Calculated properties

When BNH5F (Cmc21) is calculated with r2SCAN+D3(BJ) (remark: doubtful: two programs disagree under rev-vdW-DF2), the V/N is 7.8 Å³ per atom.
We ran rev-vdW-DF2 on TiAsS4 (P2/m, #10) and found that its V/N is 19.6 Å³ per atom.
When ordered InAs0.5P0.5 (Cm, #8) is calculated with PET-OMat-S (machine-learned potential), the V/N is 28.0 Å³ per atom.
When stannite-type HgCu2SiTe4 is calculated with r2SCAN, the V/N is 28.0 Å³ per atom.
We ran r2SCAN on WYAs3 (P21/m, #11) (-1% isotropic strain within the (001) plane) and found that its V/N is 29.8 Å³ per atom.
We ran PBEsol on Cd5Mg3S7Te (Cm) and found that its V/N is 25.0 Å³ per atom.
When GeF2 (P4/nmm, #129) is calculated with HSE06, the V/N is 12.6 Å³ per atom. Experiment gives GeF2 (P212121) a volume of 16.73 Å³/atom (diffraction).
When rutile TaO2 (P42/mnm, #136) is calculated with r2SCAN, the V/N is 11.7 Å³ per atom. In the lab, TaO2 (I41/a) shows a volume of 11.31 Å³/atom (diffraction).
We ran PBEsol+D3(BJ) on InOBr (Pmmn) and found that its V/N is 20.4 Å³ per atom.
When Pd2YGe2 (I4/mmm, #139) is calculated with PET-MAD-S 1.6 (machine-learned potential), the V/N is 18.1 Å³ per atom.
When ordered Al0.25Ga0.75SBr (Cm, #8) is calculated with HSE06+D3, the V/N is 26.4 Å³ per atom.
We ran PET-MAD-S 1.6 (machine-learned potential) on SrCF (C2/m, #12) (-4.5% isotropic strain within the (001) plane) and found that its V/N is 16.8 Å³ per atom.
When AgAuS4 (P2/c, #13) (+2% isotropic strain within the (001) plane) is calculated with PET-OMat-S (machine-learned potential), the V/N is 22.2 Å³ per atom.
When Sn2InAu8 (C2/m, #12) is calculated with PBEsol, the V/N is 18.6 Å³ per atom.
When Zr2C (Pnma, #62) is calculated with PBEsol, the V/N is 16.7 Å³ per atom.
When InCu4Ca (F-43m, #216) is calculated with r2SCAN, the V/N is 15.5 Å³ per atom.